HfNb7C2N6 (space group Pmm2, no. 25) (P = 15 GPa) was studied in DFT (PBE), where its longest Hf–X distance (X = first-shell neighbor) equals 2.224 angstrom and its relative change in volume ΔV/V0 equals -4.506 %.

Within r2SCAN meta-GGA, V2CN (space group P4/mmm, no. 123) (ε_biax = -0.8% in the (110) plane) is found to have a volume per atom of 8.7 Å³/atom.

Within r2SCAN+D3(BJ), Cs2AuPCl6 (space group P4/mmm) (remark: doubtful: the k-mesh, or the interpolation on it, may be too coarse) is found to have a N(E) within ~0.2 eV of EF of 0.122 states/eV per atom.

Ga3AlSbPAs2 (space group Pm) (-1.5% biaxial strain in the (001) plane) was studied in PBE0@PBE, where its calculated direct band gap equals 1.846 eV.

Within MACE-MPA-0 (machine-learned potential), LiPdIn2 (space group Fm-3m, no. 225) (remark: without LO-TO splitting) is found to have an ω_max(Γ) of 287 cm^-1.

Al3P2As (space group P3m1) (-0.75% uniaxial strain along [1-100]) was studied in SCAN, where its calculated direct band gap equals 2.223 eV.

hcp Fe (space group P63/mmc) was studied in EAM (force field), where its frequency of the lowest Γ-point optical mode (negative values denote imaginary frequencies) equals 107.9 cm^-1.

Within rVV10, ordered W0.25Mo0.75O3 (space group Pm, no. 6) (ε_biax = +1% in the (001) plane) is found to have a volume per atom of 13.0 Å³/atom.

PtPdSi2 (space group Pmc21, no. 26) (ε_biax = +3% in the (001) plane) was studied in DFT (PBEsol), where its volume per atom equals 15.3 Å³/atom.

KNbO3 (space group Pm-3m) was studied in r2SCAN+D3(BJ)-ATM, where its volume per atom equals 12.7 Å³/atom. In the lab, KNbO3 (P4mm) shows a volume of 12.98 Å³/atom (diffraction).

NiCu (space group P4/mmm, no. 123) (in the AuCu lattice) was studied in DFT (PBE), where its ħω_p,ab equals 4.807 eV, its Drude plasma energy ħω_p along the c axis equals 4.788 eV, its directionally averaged resistivity–mean free path product equals 7.917 10⁻¹⁶ Ω m², its bulk resistivity × MFP, basal plane equals 7.640 10⁻¹⁶ Ω m², its c-axis resistivity–mean free path product equals 8.536 10⁻¹⁶ Ω m² and its polycrystalline Poisson's ratio ν (Hill average) equals 0.207.

ordered Sn0.375Ge0.625 (space group Pm, no. 6) (P = 2 GPa) was studied in r2SCAN meta-GGA, where its N(E) within ~0.4 eV of EF equals 0.047 states/eV per atom.

Within r2SCAN meta-GGA, In6N5P (space group P3m1, no. 156) (ε_biax = +1.6% in the (0001) plane, all other strains zero) is found to have a N(E) within ~0.4 eV of EF of 0.055 states/eV per atom, an energy relative to the unstrained structure of 6.958 meV/atom and an average in-plane stress (σxx + σyy)/2 (tensile > 0) of 4.131 GPa.

Within DFT (PBEsol), Sc2Y2AlN5 (space group R3m, no. 160) (ε_biax = +1.5% in the (0001) plane) is found to have a unit cell dimension a of 3.280 angstrom, a lattice constant c of 39.00 angstrom, a density of 5.000 g/cm^3, a mean nearest-neighbour (NN) spacing of 2.271 angstrom, a min. N–1NN distance of 2.188 angstrom and a longest N–X distance (X = first-shell neighbor) of 2.379 angstrom.

Within MACE-MPA-0 (machine-learned potential), ordered Mg0.25Cd0.25Zn0.5O (space group P3m1, no. 156) (P3m1 ordered phase, 30% dissimilar pairs) is found to have a volume per atom of 13.4 Å³/atom.

InTlBi2 (space group P3m1, no. 156) was studied in WC, where its N(E) within ~0.2 eV of EF equals 0.121 states/eV per atom.

ordered Cd0.5Hg0.5S0.5Se0.5 (space group R3m, no. 160) (ε_biax = -3% in the (0001) plane) was studied in Stillinger-Weber (force field), where its volume per atom equals 25.4 Å³/atom.

Within HSE06@PBE, a 2D form of SnBiInTe4 (remark: doubtful) is found to have a valence band maximum below the vacuum level of 5.06 eV.

Pt3Fe (space group P4/mmm, no. 123) was studied in DFT-LDA, where its N(E) within ~0.4 eV of EF equals 1.029 states/eV per atom and its largest single-site spin moment (m_max) equals 3.046 Bohr magnetons. In the lab, Pt3Fe (phase not stated) shows an ordered moment of 3.3 μB (for Fe).

h-YFO (space group P63/mmc, no. 194) (ε_biax = +3% in the (0001) plane) was studied in r2SCAN meta-GGA (remark: not the ground state), where its unit cell dimension a equals 3.651 angstrom, its lattice constant c equals 11.20 angstrom, its density equals 4.952 g/cm^3, its mean nearest-neighbour (NN) spacing equals 2.012 angstrom, its min. Y–1NN distance equals 2.298 angstrom and its longest Y–X distance (X = first-shell neighbor) equals 2.298 angstrom. In experiments on unstrained YFeO3 (P63/mmc), a = 3.51, c = 11.759 Å (Rietveld refinement of powder diffraction). In experiments on unstrained YFeO3 (perovskite, Pnma), the density is 5.667 g/cm³ (from unit-cell volume).

Fe3CoPt3Ni5 (space group Pmm2, no. 25) was studied in r2SCAN meta-GGA, where its calculated VBM–CBM gap equals 0.00 eV.

strontium bromoiodide (space group P4/nmm, no. 129) was studied in PET-OMat-S (machine-learned potential), where its formation enthalpy equals -2.02 eV per atom.

Within GW (G0W0@PBEsol), ordered AlP0.5As0.5 (space group R3m, no. 160) (ε_biax = +2% in the (0001) plane) is found to have a calculated direct band gap of 2.639 eV.

Within DFT (PBE), ordered Cd0.25Hg0.25Zn0.5S (space group P3m1, no. 156) (P = 6 GPa) (remark: doubtful) is found to have an average ε∞ of 6.898 and a long-wavelength index of refraction (isotropic average) of 2.626.

ordered In0.5Ga0.5N (space group P3m1, no. 156) (uniaxial strain ε = -1% along [11-20]) was studied in GFN1-xTB (tight binding), where its energy relative to the unstrained structure equals 0.490 meV/atom and its uniaxial stress (+ tensile, − compressive) equals -1.056 GPa.

tantalum(V) oxide (space group Pbam, no. 55) was studied in PBE0, where its calculated direct band gap equals 4.777 eV. In the lab, Ta2O5 (Amm2) shows a band gap of 4.0 eV (powder, diffuse reflectance).

ordered AlAs0.5Sb0.5 (space group P-4m2, no. 115) was studied in PBE+D3, where its frequency of the lowest Γ-point optical mode (negative values denote imaginary frequencies) equals 79.66 cm^-1.

Within DFT (PBE), Ba2ScNbO6 (space group P4/mmm, no. 123) (in the Ba2YNbO6 lattice) is found to have a calculated direct band gap of 0.891 eV.

Sr2HfSnO6 (space group C2/m, no. 12) was studied in MS2, where its calculated VBM–CBM gap equals 4.54 eV.

Within rev-vdW-DF2, Pb2SnO3 (space group P21/m, no. 11) (uniaxial strain ε = -3.6% along [100]) is found to have a volume per atom of 19.1 Å³/atom.

Within DFT (PBEsol), ordered Hf1.5Zr1.5O (space group C2, no. 5) (ε_biax = +2% in the (001) plane) is found to have a strain perpendicular to the (001) plane of -1.417 %.

Within SCAN, L12 PdAu3 (space group Pm-3m, no. 221) is found to have a N(E) within ~0.2 eV of EF of 0.349 states/eV per atom and a mean magnitude of the group velocity on the Fermi surface of 9.088 10⁵ m/s.